DFT results

Crystal  Symmetry  Case  Functional  Remark  Result  experiment
SiO2  Pna21  -  non-SCC DFTB (tight binding)  -  lowest optical phonon at the zone centre (negative if imaginary) 96.98 cm⁻¹  -
KBiSn$_2$O$_6$  Amm2  uniaxial strain ∥ [010]: +2%  LDA  -  mean electron mass 0.31 m_e  -
GaAlBi2  P-4m2  -  PBEsol  doubtful  elastic constant C44 24.36 GPa; Poisson's ratio (Hill average) 0.305; longitudinal speed of sound in a polycrystal 3.194 km/s; transverse speed of sound in a polycrystal 1.692 km/s; elastic Debye temperature 177.6 K  -
GaAlAsSb  Pmm2  -  HSE06  -  computed band gap 0.87 eV  -
ordered Ta$_{0.75}$Nb$_{0.25}$C  P$\bar{6}$m2  -  LAK  doubtful: it includes the strain energy of another functional's geometry  energy of formation -0.51 eV/atom  -
ordered ZnSe$_{0.75}$Te$_{0.25}$  P3m1  -  PBE  -  volume 25.0 Å³/atom  -
PdCu$_3$  Pm$\bar{3}$m  in the unit cell of AuCu$_3$  PBE  doubtful  density of states at the Fermi level 0.453 states/eV per atom; mean Fermi velocity 6.102 10⁵ m/s  -
wurtzite BeTe  P63mc  -  PET-OMAD-S (machine-learned potential)  -  volume 22.1 Å³/atom  -
Zn$_2$SnGeO$_6$  R3  +2.25% biaxial strain parallel to (0001)  r2SCAN  doubtful  hole mass (harmonic mean over directions) 2.689 m_e; energy relative to the unstrained cell 13.40 meV/atom  -
Al$_3$Ga$_2$N$_3$As$_2$  Cm  -  PET-OMat-S (machine-learned potential)  -  energy of formation -0.54 eV/atom  -
MnCo8Ni  P3m1  -  PBEsol  doubtful  energy of formation 0.01 eV/atom  -
GaAlTe3  C2/m  -  SevenNet-0 (machine-learned potential)  -  energy of formation -0.31 eV/atom  -
PbCd$_2$SSe$_2$  P$\bar{3}$m1  -  WC  -  energy of formation -0.57 eV/atom  -
LaLuO3  P3m1  -  PBE  doubtful  mean distance to the nearest neighbour 2.279 Å; shortest distance from Lu to its first shell of neighbours 2.143 Å  -
NiRu$_3$Al$_3$  Cm  -  PBE  -  energy of formation -0.43 eV/atom  -
Li3PO4  I4/mmm  -  HSE06  -  computed smallest direct gap 5.116 eV  Li3PO4 (γ, Pnma): band gap = 8.0 eV (single crystal)
LiAuClI  Pmm2  -  LDA  doubtful  hole mass (harmonic mean over directions) 0.465 m_e  -
rhombohedral LaAlO$_3$  R$\bar{3}$c  -  AM05  -  energy relative to the I4/mcm structure -0.24 meV/atom  -
ordered GaSe$_{0.5}$S$_{0.5}$  R3m  -  r2SCAN+D3(BJ)  -  volume 22.9 Å³/atom  -
Ba$_2$VNbO$_6$  P4/mmm  ε = +1.5% along [001], all other strain components zero  MS2  -  spin polarisation near the Fermi level 83.61 %  -
NaCuSe  P4/nmm  +2.4% uniaxial strain along [110]  PET-MAD-S 1.6 (machine-learned potential)  -  volume 18.7 Å³/atom  unstrained NaCuSe (P4/nmm): volume = 19.11 Å³/atom (diffraction)
InBiS$_2$  P3m1  -  rev-vdW-DF2  -  computed band gap 1.04 eV  -
Sr$_2$HfTiO$_6$  Amm2  -1% biaxial strain parallel to (001)  PBEsol  -  longest distance from Ti to its first shell of neighbours 1.901 Å; strain normal to the (001) plane 0.808 %  -
InGaSbAs  R3m  -  PET-OMat-S (machine-learned potential)  -  energy of formation -0.12 eV/atom  -